HSE06@PBE predicts that 2H-tin disulfide (P-3m1) ((0001) plane strained biaxially by +1.5%) (remark: doubtful: the cell may not be fully relaxed) has a calculated minimum direct band gap of 2.165 eV. In the lab, unstrained SnS2 (CdI2 type (C6), P-3m1) shows a smallest direct gap of 2.88 eV (direct transition, optical absorption). optB88-vdW predicts that Ru2AlSi (P4/mmm) (remark: doubtful: it includes the strain energy of another functional's geometry) has a RuAl–RuSi mixing energy (Pm-3m endmembers as reference) of -55.58 meV atom⁻¹. PBEsol on HSE06 bands + SOC predicts that argutite (germanium dioxide) has a one-third of the trace of the electron mobility tensor at 300 K of 392.5 cm²/(V s), a basal-plane component of the electron mobility tensor at 300 K of 344.5 cm²/(V s), a μ<sub>n</sub> (∥ c, T = 300 K) of 488.5 cm²/(V s), a 300 K electron mobility averaged within the strain plane of 344.5 cm²/(V s) and a cross-plane electron mobility (normal to the strained plane, 300 K) of 488.5 cm²/(V s). DFT-PBE predicts that NaAlSi (P4/nmm) ((001)-plane biaxial strain: +2%, cell clamped out of plane) has a DOS within ~0.2 eV of E<sub>F</sub> of 0.137 states/eV per atom. DFT-PBEsol predicts that Heusler LiAg<sub>2</sub>Sn has a V/N of 17.5 Å^3/atom. When LiAg2Sn (Fm-3m) is measured, the volume is 17.90 Å³/atom (293 K, diffraction). DFT-PBEsol predicts that boron subphosphide (R-3m) has a hole effective mass (harmonic mean over directions) of 0.715 m_0. DFT-PBEsol gives Al3BN4 (P63mc) a highest Γ-point phonon frequency of the simulation cell of 874.9 cm-1 and an AlN–BN mixing energy (P63mc endmembers as reference) of 166.7 meV atom⁻¹. DFT-PBEsol gives Y<sub>2</sub>ScAlN<sub>4</sub> (R-3m) (remark: without LO-TO splitting) a highest phonon wavenumber at q = 0 (without LO–TO splitting) of 639 cm-1. MACE-MPA-0 (machine-learned potential) gives gold (Im-3m) a V/N of 18.2 Å^3/atom. Experiment gives Au (Fm-3m) a volume of 16.88 Å³/atom (293 K, diffraction). PET-OMat-S (machine-learned potential) predicts that TiZrVC<sub>2</sub> (R3m) has a ΔH<sub>f</sub> of -0.58 eV per atom. PET-OMAD-S (machine-learned potential) predicts that NbTaC2 (P4/nmm) has a bulk elastic modulus of 290 GPa. DFT-PBEsol predicts that zinc-blende ZnSe ((001) plane strained biaxially by +2.25%) has a bulk elastic modulus of 61 GPa. Measurements on unstrained ZnSe (zincblende, F-43m) find a bulk modulus of 62 GPa (ultrasonic). MS2 gives BaScGeH (P-6m2) a V/N of 22.7 Å^3/atom. PET-OMAD-S (machine-learned potential) predicts that SnMoSe<sub>4</sub> (I-4) has a C11 of 18.58 GPa, a C12 of 10.94 GPa, a C13 of 12.31 GPa, a C33 of 24.91 GPa and a C44 of -11.43 GPa. DFT-PBEsol predicts that L21 TiCu<sub>2</sub>Al (pressurized to 4 GPa) has a unit-cell parameter a of 5.910 Å, a D<sub>calc</sub> of 6.499 g/cc, an average nearest-neighbor distance ⟨d<sub>NN</sub>⟩ of 2.559 Å, a minimum distance from Cu to its nearest neighbors of 2.559 Å, a maximum distance from Cu to its first-shell neighbors of 2.559 Å and a relative volume variation of -2.515 %. As measured, TiCu2Al (Fm-3m) at ambient pressure has a = 6.024 Å. PET-OMAD-S+D3(BJ) (machine-learned potential) gives MgAl2O4 spinel (Fd-3m) (-3% biaxial strain in the (001) plane) a Tr(κ<sub>L</sub>)/3 at 300 K of 34.59 W m⁻¹ K⁻¹, a lattice thermal conductivity perpendicular to the c axis at 300 K of 35.20 W m⁻¹ K⁻¹, a lattice thermal conductivity in the c direction at 300 K of 33.38 W m⁻¹ K⁻¹ and a directionally averaged lattice thermal conductivity at 300 K without isotope scattering of 35.05 W m⁻¹ K⁻¹. As measured, unstrained MgAl2O4 (Fd-3m) has a thermal conductivity of 23 W/(m K) (single crystal, 303 K, digitized by NIST from a figure with several data sets). As measured, unstrained MgAl2O4 (spinel, Fd-3m) has a thermal conductivity of 14.6 W/(m K) (298 K).